ordered Mg0.375Zn0.625O in P3m1, P3m1-ordered, unlike-pair fraction 12%
functional: HSE
calculated lowest direct bandgap: 2.872 eV

InLiTe in Pnma
functional: PET-OMat-S (machine-learned potential)
volume per atom: 27.9 Å3/atom

Li2SiO3 in Cmc21, -1.2% biaxial strain in the (001) plane
functional: r²SCAN
calculated energy band gap: 6.20 eV

Cu2MnTiTe4 in I-42m, at 4 GPa
functional: GGA-PBEsol
lattice parameter a: 5.870 angstrom
cell length c: 11.78 angstrom
density ρ: 6.055 g/cm^3
average distance from each atom to its closest neighbor: 2.522 angstrom
mean distance between the titanium site and the 4 closest atoms: 2.590 angstrom

Ta2O5 in I4/mmm, 2.5 GPa
functional: GGA-PBEsol
volume per atom: 18.6 Å3/atom
measured: Ta2O5 (Pmmm) at ambient pressure: volume 12.73 Å³/atom (diffraction)

ordered Zr0.5Ti0.5Si in Pmmm, 16 GPa
functional: r²SCAN
density of states within about 0.2 eV of the Fermi energy: 0.426 states/eV per atom
⟨vF⟩: 5.841 10⁵ m/s

beta-Si3N4
functional: PBE0@PBE
calculated lowest direct bandgap: 6.666 eV
measured: Si3N4 (cubic spinel, Fd-3m): band gap 4.8 eV (powder, soft X-ray absorption and emission spectroscopy)

NbSTe in P-6m2, sheared by +2.4% between the [1-100] and [0001] axes
functional: PBE+D3(BJ)
density of states within about 0.2 eV of the Fermi energy: 1.155 states/eV per atom
strain energy Es: 0.487 meV atom⁻¹
shear component of the stress tensor: 0.294 GPa

CdS in P63/mmc, 3 GPa
functional: GGA-PBE
relative enthalpy (H − H_wurtzite): 88.67 meV atom⁻¹

Ta2Zr3CN4 in Amm2
functional: PET-OMat-S (machine-learned potential)
min. optical phonon freq. at Γ (imag. as negative): 69.27 cm-1

NbMo3As4 in Pm
functional: PET-MAD-S 1.6 (machine-learned potential)
modulus of rigidity (Hill average): 75.13 GPa
Young's modulus (Voigt–Reuss–Hill average): 192.4 GPa

VCuBr2F in P2/m
functional: PET-OMat-S (machine-learned potential)
volume per atom: 21.5 Å3/atom